At the TM level, the neutral point defect V_F in SrMn2F6 in P-31m, #162 (27-atom supercell) shows a calculated width of the largest electronic gap close to E_F of 0.579 eV and a calculated occupied-unoccupied gap of 0.579 eV.

At the r²SCAN level, the (110) facet of CaY2Pd in P4/mmm, #123 (t_film = 5.0 Å) shows a DOS within ~0.2 eV of E_F of 0.986 states/eV per atom.

At the GGA-PBEsol level, PoGa2Se4 in I4/m shows a volume of 25.9 Å³/atom.

According to PET-OMat-S (machine-learned potential), K3Ag2AuAs2 in C2/m has a transverse elastic wave velocity in the polycrystal of 1.339 km/s and a θ_D from the mean sound velocity of 145.5 K.

At the HSE level, RuCo2Ni2RhAl6 in Pmm2 shows a DOS within ~0.4 eV of E_F of 0.205 states/eV per atom, a DOS spin polarization near E_F of 21.12 %, a highest spin moment of any atom of 1.301 Bohr magnetons and a mixing energy relative to RuCo2Ni3Al6 and RuCo2Rh3Al6 in the Pmm2 structure of -10.27 meV atom⁻¹.

At the N12-SX level, a free-standing 2D crystal of LaH2I in P-3m1, #164 (1L) shows a calculated lowest direct band-gap energy E_dir of 3.488 eV and a m_h* (harmonic average over directions) of 0.901 mₑ.

According to r²SCAN, the (110) facet of Pd3AuZn4 in P4/mmm, #123 (t_film = 8.2 Å) has a mean nearest-neighbor separation of 2.611 Å, a height difference between the highest and lowest nuclei in the film of 6.282 Å and a minimum nearest-neighbour distance of 2.540 Å.

At the r²SCAN level, the (100) facet of FeCoPt4Ni2 in I4/mmm, #139 (t_film = 3.8 Å) (remark: doubtful: it includes the strain energy of another functional's geometry) shows an E_surf of 2.28 J m-2.

According to PBEsol+D3, a neutral Cu interstitial in MgC2O4 in P21/c (28-atom cell, from the pure elements) (remark: doubtful: it includes the strain energy of another functional's geometry) has an E_form of 3.64 eV.

At the r2SCAN+D3(BJ)-ATM level, the (11-20) facet of InAlO3 in R3c, #161 (t_film = 5.1 Å) shows an electron affinity χ of 4.38 eV.

At the HSE level, the (11-20) facet of Hf3TiBi2P2 in P3m1, #156 (t_film = 3.8 Å) shows a DOS within ~0.2 eV of E_F of 0.400 states/eV per atom.

At the vdW-DF-cx level, the (100) facet of Ti2TaNb3 in P-1, #2 (t_film = 10.4 Å) shows a DOS within ~0.2 eV of E_F of 1.392 states/eV per atom.

According to r²SCAN, Ba3SrTaNbO9 in P3m1, #156 (remark: doubtful: the result may have an error that comes from the set-up or the analysis) has an electron effective mass m* of 0.93 mₑ.

According to WC, the neutral point defect V_Ga (site 1 of 3) in Sr2ZnGa4Al3 in P-4m2, #115 (30-atom cell, chemical potentials of the pure elements) (remark: doubtful: it includes the strain energy of another functional's geometry) has an E_form of 1.20 eV.

According to r²SCAN, the point defect Sn_Al in KNaAl2Si2 in P4mm, #99 (1 in every 16 substituted) (remark: doubtful: the k-mesh, or the interpolation on it, may be too coarse) has a lattice parameter a of 4.195 Å, a unit-cell parameter c of 8.038 Å and a relative change in volume per atom of 1.045 %.

At the GGA-PBEsol level, Zr4ZnIn in C2/m shows a lowest zone-center optical phonon frequency (negative if imaginary) of 84.60 1/cm.

At the r2SCAN+SOC level, the (100) surface of Sc5AsTe5 in C2/m (6.0 Å film) shows a workfunction of 4.02 eV.

According to r²SCAN, the point defect O_N (next to 2 Hf and 4 Zr) in Hf2Zr2N3 in P-1, #2 (1 in every 12 substituted) has a DOS within ~0.4 eV of E_F of 0.369 states/eV per atom.

According to TPSS, the (010) surface of MgCdS2 in Pna21 (12.2 Å film) has an IP of 6.35 eV.

According to HSE, the point defect Se_As (site 1 of 2) in In2Al2PAs3 in Amm2, #38 (1 in every 12 substituted) has a calculated width of the largest electronic gap close to E_F of 1.421 eV and a calculated occupied-unoccupied gap of 0.000 eV.

At the GGA-PBEsol level, the point defect P_Se (next to 4 Rh) in MnRh5Se8 in I-4m2, #119 (1 in every 16 substituted) shows a lattice parameter a of 7.259 Å, a unit-cell parameter c of 10.12 Å, an average distance from the dopant site to its 4 nearest neighbors of 2.275 Å and a relative change in volume per atom of -0.791 %.

According to HSE, the (110) surface of ZrSnTe4 in Imma (5.6 Å film) (remark: doubtful: this k-mesh is coarse for a metal) has a workfunction of 4.93 eV.

According to r2SCAN+rVV10, the point defect Pd_Cu in Cu2O3 in Fdd2, #43 (1 in every 12 substituted) has a calculated width of the largest electronic gap close to E_F of 0.202 eV and a calculated occupied-unoccupied gap of 0.000 eV.

According to r²SCAN, the (100) facet of SrAg4 in I4/mmm, #139 (t_film = 4.3 Å) (remark: doubtful) has a workfunction of 3.88 eV.

According to r2SCANh, the point defect Ca_Ta in M-YTaO4 (1 in every 4 substituted) has a calculated width of the largest electronic gap close to E_F of 3.134 eV, a calculated occupied-unoccupied gap of 0.369 eV, a net μ_spin per cell of 3 Bohr magnetons and a highest spin moment of any atom of 0.715 Bohr magnetons. In the lab, undoped YTaO4 (C2/c) shows a band gap of 5.0 eV (transmittance).

According to HSE, the (110) facet of Ti4TaRu5 in P4/mmm, #123 (t_film = 6.5 Å) has a workfunction of 4.62 eV.

At the GGA-PBEsol level, In substituting for Cu (4-fold site) in Cu4O3 in I41/amd (1 in 16) (remark: doubtful: it relaxed to a cell whose proportions differ from the given one's by over 8%) shows a substitution energy of -0.88 eV.

At the HISS level, W3SeS in Cmcm, #63 shows a DOS within ~0.4 eV of E_F of 0.568 states/eV per atom.

At the GGA-PBEsol level, the (100) surface of InGa4P4Sb in Imm2 (7.9 Å film) shows an electron affinity χ of 4.05 eV.

According to TM, Ru2GeSn in P4/mmm has a DOS within ~0.4 eV of E_F of 0.302 states/eV per atom.

At the vdW-DF-C09 level, the point defect Hf_Ta in LiCu2TaSe4 in P-42m, #111 (1 in every 4 substituted) shows a calculated width of the largest electronic gap close to E_F of 1.633 eV and a calculated occupied-unoccupied gap of 0.000 eV.

At the HSEsol level, the neutral point defect Al_Sc (8-fold site) in Sc4Ag2ZnAl in R-3m, #166 (32-atom supercell) shows a DOS within ~0.4 eV of E_F of 0.514 states/eV per atom.